Computed values

Crystal; Space group; Case; Method; V/N [Å^3/atom]; lab value
AlN; -; -; r²SCANh; 10.3; volume = 10.43 Å³/atom (diffraction)
ThPt3B; P4mm; -; DFT-PBE; 16.9; -
LiSc4Sn4; P21/c, no. 14; -; DFT-PBE; 23.4; -
YPtSn; P63mc, no. 186; -; DFT-r2SCAN; 22.2; -
YPd3S4; Pm-3n, no. 223; non-spin-polarized; DFT-r2SCAN; 18.6; -
Sr2YNbO6; P21/c; -; DFT-PBE; 14.3; volume = 14.05 Å³/atom (293 K, diffraction)
ScMoGe; I4/mmm, no. 139; -; DFT-r2SCAN; 17.6; -
CdIn2O4; P4122, no. 91; -; DFT-r2SCAN; 13.8; CdIn2O4 (Fd-3m): volume = 13.75 Å³/atom (diffraction)
Ag3FeCl6; R3; -; r²SCAN+U+rVV10; 22.0; -
TiNiGa; P-62m, no. 189; -; DFT-r2SCAN; 13.6; volume = 14.08 Å³/atom (diffraction)
GdMg4Tl3; P4/mmm, no. 123; -; DFT-r2SCAN; 24.7; -
NaBaBO3; C2/m; -; DFT-PBE; 13.9; volume = 13.51 Å³/atom (diffraction)
IrZn3; P63/mmc, no. 194; -; DFT-r2SCAN; 13.6; -
MgAl2Se4; P3m1, no. 156; -; HSEsol; 23.2; -
MnZnSn; P4/nmm, no. 129; -; DFT-r2SCAN; 18.3; -
GdVC2; P63/mmc; -; DFT-r2SCAN; 12.4; -